Simulation summary

AlInN6Sc4 (space group C2/m) (+1% uniaxial strain along [001]) was studied in DFT-PBE, where its lattice parameter along the a axis equals 16.33 Å, its b equals 3.176 Å, its lattice constant c equals 5.576 Å, its ρ equals 4.955 g cm⁻³, its average nearest-neighbor distance equals 2.201 Å and its shortest bond length from Sc to its first coordination sphere equals 2.182 Å.

La5O9Y (space group P3m1) (+0.75% biaxial strain in the (11-20) plane) was studied in DFT-PBE, where its lattice parameter along the a axis equals 3.918 Å, its lattice constant c equals 18.56 Å, its ρ equals 6.290 g cm⁻³, its average nearest-neighbor distance equals 2.404 Å, its shortest bond length from Y to its first coordination sphere equals 2.244 Å and its d_max from Y to its first coordination shell equals 2.308 Å.

Within DFT-PBEsol, GeSi2O6 (space group C222) (+1% biaxial strain in the (100) plane) is found to have a lattice parameter along the a axis of 5.121 Å, a b of 9.175 Å, a lattice constant c of 5.752 Å, a ρ of 2.763 g cm⁻³, an average nearest-neighbor distance of 1.643 Å and a relative change in the (100) interplanar spacing of -0.993 %.

Cl2MoP2V (space group P-6m2) was studied in r²SCAN+rVV10, where its lattice parameter along the a axis equals 3.043 Å, its lattice constant c equals 12.86 Å, its ρ equals 4.506 g cm⁻³ and its average nearest-neighbor distance equals 2.456 Å.

Sb4S3Te3 (space group C2/m) (+2% biaxial strain in the (001) plane) was studied in r²SCAN+D3(BJ), where its lattice parameter along the a axis equals 21.07 Å, its b equals 4.166 Å, its lattice constant c equals 6.865 Å, its ρ equals 5.344 g cm⁻³, its average nearest-neighbor distance equals 2.758 Å and its shortest bond length from Te to its first coordination sphere equals 2.972 Å.

Within DFT-PBEsol, CoRuSi2V2 (space group R-3m) (-1.5% biaxial strain in the (0001) plane) is found to have a lattice parameter along the a axis of 3.713 Å, a lattice constant c of 21.20 Å, a ρ of 6.259 g cm⁻³, an average nearest-neighbor distance of 2.379 Å, a shortest bond length from Ru to its first coordination sphere of 2.423 Å and a d_max from Ru to its first coordination shell of 2.579 Å.

Ba2O6TiZr (space group Amm2) (-1.5% biaxial strain in the (001) plane) was studied in DFT-PBEsol, where its lattice parameter along the a axis equals 7.942 Å, its b equals 5.745 Å, its lattice constant c equals 5.933 Å, its ρ equals 6.254 g cm⁻³, its average nearest-neighbor distance equals 2.105 Å and its shortest bond length from Ba to its first coordination sphere equals 2.777 Å.

AsClLi2 (space group P-6m2) (at 2 GPa) was studied in DFT-PBEsol, where its lattice parameter along the a axis equals 3.723 Å, its lattice constant c equals 11.46 Å, its ρ equals 3.001 g cm⁻³, its average nearest-neighbor distance equals 2.482 Å, its shortest bond length from As to its first coordination sphere equals 2.277 Å and its d_max from As to its first coordination shell equals 2.701 Å.

In experiments on unstrained Gd2CuO4 (I4/mmm), a = 3.892, c = 11.878 Å (diffraction). Within DFT-PBEsol, gadolinium cuprate (space group I4/mmm) (-1% uniaxial strain along [110]) is found to have a lattice parameter along the a axis of 3.844 Å, a lattice constant c of 11.81 Å, a ρ of 8.415 g cm⁻³, an average nearest-neighbor distance of 2.113 Å, a shortest bond length from Gd to its first coordination sphere of 2.257 Å and a d_max from Gd to its first coordination shell of 2.257 Å.

Within DFT-PBE, ZnHfF6 (space group Fm-3m) is found to have a lattice parameter along the a axis of 8.134 Å, a ρ of 4.416 g cm⁻³, an average nearest-neighbor distance of 2.022 Å, a shortest bond length from Zn to its first coordination sphere of 2.049 Å and a d_max from Zn to its first coordination shell of 2.049 Å.

Within DFT-PBE, Sc4Os2InAl (space group Pmmm) is found to have a lattice parameter along the a axis of 3.316 Å, a b of 6.623 Å, a lattice constant c of 6.879 Å, a ρ of 7.718 g cm⁻³ and an average nearest-neighbor distance of 2.844 Å.

TiNbO4 (space group P-4m2) was studied in DFT-PBEsol, where its lattice parameter along the a axis equals 3.449 Å, its lattice constant c equals 5.074 Å, its ρ equals 5.634 g cm⁻³, its average nearest-neighbor distance equals 1.960 Å, its shortest bond length from O to its first coordination sphere equals 1.960 Å and its d_max from O to its first coordination shell equals 1.961 Å.

GaIn3Se3Te (space group P3m1) (at 2 GPa) was studied in PBE+D3(BJ), where its lattice parameter along the a axis equals 3.968 Å, its lattice constant c equals 16.32 Å, its ρ equals 5.812 g cm⁻³, its average nearest-neighbor distance equals 2.624 Å, its shortest bond length from Te to its first coordination sphere equals 2.778 Å and its d_max from Te to its first coordination shell equals 2.778 Å.

Within DFT (LDA), hafnium germanate (space group Cmmm) is found to have a lattice parameter along the a axis of 6.454 Å, a b of 6.576 Å, a lattice constant c of 3.023 Å, a ρ of 8.157 g cm⁻³ and an average nearest-neighbor distance of 1.922 Å.

InGa (space group Pm-3m) was studied in DFT-PBEsol, where its lattice parameter along the a axis equals 3.529 Å, its ρ equals 6.974 g cm⁻³, its average nearest-neighbor distance equals 3.056 Å and its shortest Ga nearest-neighbor distance equals 3.056 Å.

Within DFT (r2SCAN), CdMgS4Zn2 (space group P3m1) is found to have a lattice parameter along the a axis of 3.936 Å, a lattice constant c of 12.96 Å, a ρ of 3.778 g cm⁻³, an average nearest-neighbor distance of 2.376 Å, a shortest bond length from Mg to its first coordination sphere of 2.420 Å and a d_max from Mg to its first coordination shell of 2.453 Å.